Crystal, Symmetry, System, Functional, Remark, Theoretical band gap [eV], experiment
monoclinic ZrSn2SSe5, "Cm, no. 8", -, HSE12s, -, 1.0, -
Rb2PdPtO4, Amm2, "(010) surface, 9.7 Å film", HSE06, -, 0.0, -
WSSe, Pnma, -, r²SCAN+D3(BJ), -, 1.1, "WSSe (P3m1): optical gap = 1.84 eV (film, 1 layer, photoluminescence band centre)"
tetragonal TiRhCu2, "I4/mmm, no. 139", -, rVV10, -, 0.0, -
monoclinic silver antimony sulfide (0 0 1), "P2/c, no. 13", t_film = 5.4 Å, HSEsol, -, 1.6, bulk AgSbS2 (phase not stated): band gap = 1.73 eV
HNiOCl, P63mc, -, HISS, -, 5.4, -
SrMg3ZnO5, Cm, -, SCAN+rVV10, -, 3.1, -
orthorhombic ZnCd4S3Se2, "Immm, no. 71", -, PBEsol, -, 0.0, -
tetragonal Y5Bi4S, "I4/m, no. 87", -, HSE06, -, 0.0, -
hexagonal La6AuIn2, "P-62m, no. 189", -, HSE06, -, 0.0, -
monoclinic Ba3Sc2Bi4 (1 1 0), "C2/m, no. 12", t_film = 13.8 Å, HSE06, -, 0.9, -
hexagonal Pd5AgSn3 (10-10), "P63/mcm, no. 193", t_film = 13.7 Å, HSE12s, -, 0.0, -
orthorhombic Ga2AlSb3 (1 0 0), "Cmc21, no. 36", t_film = 13.0 Å, HSEsol, -, 1.4, -
orthorhombic InGa4P2N2Sb, "Imm2, no. 44", -, HSE06, -, 0.0, -
Y4AgAl3, -, "slab model of the (110) surface, t ≈ 10 Å, outermost Al atoms replaced with Ga", HISS, -, 0.0, -
orthorhombic Ti2Ga, "Cmcm, no. 63", -, LDA, -, 0.0, -
orthorhombic ordered GaTe0.5Se0.5, "Pnma, no. 62", "ultrathin sheet, 1-layer", rVV10, -, 1.3, "GaTe0.5Se0.5 (alloy, monoclinic, C2/m): band gap = 1.8 eV (nanostructure, photoluminescence)"
hexagonal gadolinium oxide (11-20), -, t_film = 5.6 Å, PBEsol+SOC, -, 1.6, bulk Gd2O3 (Ia-3): band gap = 5.4 eV (at an unstated temperature)
RbCO2, Pbam, "(010) surface, 5.6 Å film", LDA, -, 0.0, -
cubic AuBi, "Fm-3m, no. 225", -, LDA, -, 0.0, -
orthorhombic SnPbGe4Si10, "Amm2, no. 38", -, B3LYP, -, 1.6, -
orthorhombic copper germanium sulfide (1 1 0), "Cmc21, no. 36", t_film = 11.1 Å, HSE06, -, 2.0, bulk Cu2GeS3 (Cc): band gap = 1.59 eV (exciton photoluminescence)
orthorhombic Ga2Al3As4Sb (0 1 0), "Imm2, no. 44", t_film = 6.1 Å, HISS, -, 0.7, -
WIr8, I4/mmm, -, HISS, -, 0.0, -
tetragonal Ti5Fe4Ga (1 0 1), "P4/mmm, no. 123", t_film = 5.7 Å, HSE06, -, 0.0, -
tetragonal aluminum (1 1 0), "I4/mmm, no. 139", t_film = 10.0 Å, optB86b-vdW, -, 0.0, "bulk Al (phase not stated): band gap = 0 eV (a metal, no gap)"
monoclinic In2BiO5 (1 1 0), "C2/c, no. 15", t_film = 10.0 Å, HSE06, "doubtful: the cells may differ in a second way, such as a distortion that only some of them made, so their differences needn't come from the stated change", 2.2, -
trigonal SrRhO6At, "P312, no. 149", -, r2SCAN, -, 0.7, -
tetragonal TaCr2, "I41/amd, no. 141", -, LDA, -, 0.0, -
orthorhombic Ca2Pt2Cd, "Immm, no. 71", -, r²SCAN+SOC, -, 0.0, -
Fe7Co, Fm-3m, -, HSE06, -, 0.0, -
YZr2Zn9, R-3m, -, HISS, -, 0.0, -